Simulation summary

WC predicts that VW in Pm-3m has a V/N of 14.3 Å3/atom.

PET-OMat-S (machine-learned potential) predicts that chalcopyrite CuAlSe2 in I-42d (+0.75% uniaxial strain along [110]) (remark: without LO-TO splitting) has an ω_max(Γ) of 348 cm^-1.

rVV10 gives SiHF3 in Cmc21 (at 6 GPa) a calculated energy band gap of 8.11 eV.

r²SCAN+rVV10 predicts that Cu2HgGeS2Se2 in C2 has a V/N of 21.2 Å3/atom.

When LaPt2 (Fd-3m) is measured, the volume is 19.58 Å³/atom (diffraction). r²SCAN+rVV10 predicts that C15 LaPt2 has a V/N of 19.7 Å3/atom.

DFT-r2SCAN gives TiNbGaAl in Pmmm a lowest ω_opt(Γ) (< 0 if imaginary) of 167.9 cm^-1.

rVV10 gives IBr3 in P-1 (at 1 GPa) a lowest ω_opt(Γ) (< 0 if imaginary) of 41.16 cm^-1.

DFT-r2SCAN gives IrAgCu3 in Cm a calculated energy band gap of 0.00 eV.

DFT-PBEsol gives LaYInCd in F-43m an E_f of -0.45 eV per atom.

WC gives YZn3Ni2 in Cmmm an average DOS within approximately ±0.2 eV of the Fermi level of 0.578 states/eV per atom.

PET-OMat-S (machine-learned potential) predicts that BeZn3S4 in P-43m has an E_f of -0.86 eV per atom.

BEEF-vdW predicts that MoSnS2Se2 in Pm has an E_f of -0.38 eV per atom.

DFT-r2SCAN predicts that RuNi2Si3 in P4/mmm has an E_f of -0.37 eV per atom.

G0W0+BSE predicts that LiBO2 in Cc has a binding energy of the first direct exciton of 2.004 eV, a lowest dipole-allowed exciton energy of 6.897 eV and a refractive index at 589 nm including excitonic effects of 1.606.

DFT-r2SCAN predicts that Na2Mg2PBi in P4mm (remark: doubtful) has a direction-averaged hole mass m_h (harmonic mean) of 0.429 m_e.

PET-MAD-S 1.6 (machine-learned potential) gives BaPd2Au4 in I4/mmm a V/N of 20.0 Å3/atom.

HSE06+D3(BJ) gives GaCl in Cmcm (remark: doubtful: it relaxed to a cell whose proportions differ from the given one's by over 8%) a calculated energy band gap of 1.28 eV.

DFT-r2SCAN predicts that LiAgTa2O6 in R3 has a lowest ω_opt(Γ) (< 0 if imaginary) of 77.27 cm^-1, an average high-frequency dielectric constant of 5.161, a mean long-wavelength refractive index of 2.272 and a birefringence Δn (n_e − n_o) of -0.024.

DFT-r2SCAN gives pyrite-type ZnO2 (+2% biaxial strain in the (001) plane) (remark: without LO-TO splitting) an ω_max(Γ) of 871 cm^-1.

DFT-PBEsol predicts that AgGeSb in F-43m has a bulk modulus B_0 of 77 GPa.

DFT-PBEsol gives ZrTi2Pd3Zn6 in Imm2 a bulk modulus B_0 of 143 GPa.

DFT (LDA) predicts that Ba4RhAsBrCl in P2/m (+2% uniaxial strain along [010], other dimensions held) has a calculated minimum direct band gap of 1.007 eV.

DFT-PBEsol predicts that PbMg4TeS2Se2 in Cm has an average high-frequency dielectric constant of 8.477 and a mean long-wavelength refractive index of 2.912.

MACE-MPA-0 (machine-learned potential) gives AgCu2SbTe4 in I-42m (+1.5% biaxial strain in the (110) plane) a V/N of 30.9 Å3/atom.